| compound | space group | system | method | result | expt. |
|---|---|---|---|---|---|
| K₂Mo₂O₇ (potassium dimolybdate) | P1̄, #2 | - | r²SCAN+D4 | formation energy -2.27 eV per atom | - |
| wurtzite cadmium sulphide | - | - | optB88-vdW | isotropic shear modulus 15.4 GPa; isotropic Young's modulus 42.2 GPa; aggregate Poisson's ratio 0.375; c11 77.7 GPa; c12 48.5 GPa; c13 41.3 GPa | shear modulus = 15 GPa (hexagonal, 293 K, polycrystal average from single-crystal data), Young's modulus = 45 GPa, Poisson's ratio = 0.38 (hexagonal, polycrystal, 293 K), C11 = 90.7 GPa, C12 = 54 GPa, C13 = 51 GPa |
| cubic Sc2O3 | Ia-3 | - | r²SCANh | computed VBM–CBM gap 5.40 eV | band gap = 6.0 eV (cubic) |
| α-cadmium arsenide | I4₁/acd, #142 | - | r²SCAN0 | formation energy -0.24 eV per atom | formation enthalpy = -38.1 kJ/mol (tetragonal, 298 K) |
| layered perovskite Sr2RuO4 | I4/mmm | - | HSEsol | formation energy -2.27 eV per atom | - |
| inverse spinel nickel ferrite | Imma, #74 | - | PBE0 | computed VBM–CBM gap 3.35 eV | - |
| Y3Ga5O12 | Ia-3d | on the r2SCAN structure | HSE06 | computed VBM–CBM gap 5.35 eV | band gap = 6.6 eV (garnet, 298 K) |
| B2 YMg | Pm3̄m, #221 | - | PBEsol | bulk modulus B0 42 GPa | bulk modulus = 42 GPa (Voigt average from measured stiffnesses) |
| L21 Co₂VGa | - | - | PBE | mean atomic volume 12.0 Å³/atom | volume = 12.08 Å³/atom (diffraction) |
| D024 TiPd₃ | - | - | r²SCAN+D3 | lattice parameter a 5.474 angstrom; lattice parameter c 8.940 angstrom | a = 5.48 Å (hexagonal) |
| AgPd(IO₃)₃ | P1̄, #2 | - | vdW-DF-cx | formation energy -0.34 eV per atom | - |
| Zn2MoO4(SeO3) | P21 | - | LDA | computed min. direct gap 3.59 eV | - |